1. m-gallium telluride: PET-MAD, harmonic, on a structure that the potential relaxed and DFT didn't (remark: without LO-TO splitting) maximum zone-center phonon frequency (no LO-TO splitting) 290 cm^-1 [lab value: highest zone-centre phonon 284 cm⁻¹ (Raman scattering)]
2. NaCl-type sodium iodide: PET-MAD, harmonic, on a structure that the potential relaxed and DFT didn't (remark: without LO-TO splitting) maximum zone-center phonon frequency (no LO-TO splitting) 116 cm^-1 [lab value: NaI (Fm-3m): highest zone-centre phonon 115 cm⁻¹ (film, far-infrared transmission)]